Calculated properties

rhombohedral Ta2Ca3O8 (R-3m, No. 166) by MS-B86bl => cell volume per atom 15 Å^3/atom
monoclinic ScLiK2I5Br (Cm, No. 8) by DFT (PBEsol) => cell volume per atom 35 Å^3/atom
rhombohedral CrBaF6 (R-3m, No. 166), P = 8 GPa by CHGNet 0.3.0 (machine-learned potential) => cell volume per atom 13 Å^3/atom; vs measured: CrBaF6 (R-3m) at ambient pressure: volume = 13.83 Å³/atom (diffraction)
LaPt3B (Pm-3m) by hybrid DFT (HSE06) => theoretical band-gap energy 0.0 eV
InGa3Te10 (Cm) by r²SCAN+D3(BJ) => theoretical band-gap energy 0.9 eV
monoclinic SnBaK4Se2Te2 (Pm, No. 6) by hybrid DFT (HSE06) => theoretical band-gap energy 1.6 eV
HfIr (Cmmm) by hybrid DFT (HSE06) => density of states within about 0.4 eV of the Fermi energy 0.360 states/eV per atom, ω_max(Γ) of the simulation cell 187.6 cm⁻¹
orthorhombic Bi2BaS4 (Cmcm, No. 63) by PET-OMat-S (machine-learned potential) (remark: without LO-TO splitting) => top zone-centre optical mode 276 cm⁻¹
cubic ZrSr6O8 (Fm-3m, No. 225) by vdW-DF3-opt2 => cell volume per atom 17 Å^3/atom
rhombohedral Mg7Se2Te5 (R3m, No. 160) by DFT (PBEsol) => ΔE_f -0.9 eV atom⁻¹
rhombohedral Zn2CdMgO4 (R3m, No. 160) by r²SCAN+rVV10 => directionally averaged hole effective mass (harmonic mean) 0.732 m0
LiPbSb (P4/nmm) by PET-OMAD-S+D3(BJ) (machine-learned potential) => frequency of the lowest Γ-point optical mode (negative values denote imaginary frequencies) 40.99 cm⁻¹, average lattice thermal conductivity at 300 K 1.453 W/(m·K), lattice contribution to the thermal conductivity normal to the c axis at 300 K 1.675 W/(m·K), lattice thermal conductivity κ_L along c at 300 K 1.009 W/(m·K), directionally averaged lattice thermal conductivity at 300 K without isotope scattering 1.474 W/(m·K)